First-principles data

r²SCAN+SOC run on InGaAsSb [R3m], (11-20) surface, 8.5 Å film finished: VBM depth below vacuum = 4.89 eV
PBE run on zincblende ZnTe, (110) slab, 13.1-Å-thick slab finished: VBM depth below vacuum = 5.18 eV [experiment: ionisation energy 5.76 eV ((110) face)]
revPBE+D3(BJ) run on rhombohedral ordered ZnS0.5Se0.5 [R3m], (11-20) slab, 7.9-Å-thick slab finished: VBM depth below vacuum = 5.81 eV
r2SCAN run on HfO2, film with its surfaces parallel to the (100) planes, ca. 9 Å thick finished: VBM depth below vacuum = 5.23 eV